Calculated properties

- platinum disulphide in R3̄m, biaxially strained by -3.6% in the (0001) plane: GFN1-xTB (tight binding) (remark: doubtful: it relaxed to a cell whose proportions differ from the given one's by over 8%) cell volume per atom 16 Å³/atom; vs experiment: unstrained PtS2 (P-3m1): volume 18.26 Å³/atom (diffraction)
- AgCdHgGaTe4 in I-4: DFT (LDA) cell volume per atom 32 Å³/atom
- WFe₂Ni in I4/mmm: AM05 cell volume per atom 12 Å³/atom
- N2S3O2 in C2/c, at 4 GPa: PET-OMat-S+D3(BJ) (machine-learned potential) cell volume per atom 14 Å³/atom
- In2Al3P5 in I-4m2, at 3 GPa: DFT-PBEsol cell volume per atom 22 Å³/atom
- VMo2S4 in C2/m: MACE-MPA-0 (machine-learned potential) (remark: not the ground state) cell volume per atom 16 Å³/atom; vs experiment: volume 16.03 Å³/atom (diffraction)
- CePdAs in P63/mmc: HISS cell volume per atom 22 Å³/atom
- Cu₃AsS₄ in P4̄3m, [110] axis strained uniaxially by +1%: DFT-r2SCAN cell volume per atom 18 Å³/atom; vs experiment: unstrained Cu3AsS4 (Pmn21): volume 18.27 Å³/atom (diffraction)
- Mg4ZnSSeTe3 in Cm: WC cell volume per atom 29 Å³/atom
- WMoRu in P4/nmm: HSE12s cell volume per atom 15 Å³/atom
- MgZn₃SeTe₃ in R3m: DFT-r2SCAN cell volume per atom 28 Å³/atom
- HfV₂SiC₄ in P3m1: HSE12 cell volume per atom 12 Å³/atom
- AuGaSTe in I2₁2₁2₁: DFT-PBEsol cell volume per atom 25 Å³/atom
- AgTlTe in Pnma: DFT-r2SCAN cell volume per atom 29 Å³/atom; vs experiment: volume 27.44 Å³/atom (diffraction)
- CuSnSbTe in R3m: HSE12s cell volume per atom 30 Å³/atom
- Ti₂Rh₂Co₃Ni in Fmmm, [001] axis strained uniaxially by -1.2%: DFT-PBEsol cell volume per atom 12 Å³/atom
- AgCuAl₄ in P3m1: EAM (force field) cell volume per atom 16 Å³/atom
- In₃GaN₄ in I4̄2m: DFT-r2SCAN cell volume per atom 14 Å³/atom
- MgNbOsGa in F4̄3m: DFT-PBEsol cell volume per atom 15 Å³/atom
- Zr2Pd3Ag in P4mm: r2SCAN+SOC cell volume per atom 18 Å³/atom
- Pd₃In in Pm3̄m, biaxially strained by +1.5% in the (111) plane: MACE-MPA-0 (machine-learned potential) cell volume per atom 17 Å³/atom
- Zn₃Cu in I4/mmm: DFT-r2SCAN cell volume per atom 13 Å³/atom
- Bi₄P₂S₃ in P3̄m1: rVV10 cell volume per atom 26 Å³/atom
- Li₂ClBr in P4̄m2, external pressure of 2 GPa: DFT-r2SCAN cell volume per atom 21 Å³/atom